How well do first-principles methods describe MoSiP3O11 (R-3c)?

Volume
- calculated, r2SCAN+U: 12.98 Å³/atom
- lab: 12.78 Å³/atom (diffraction)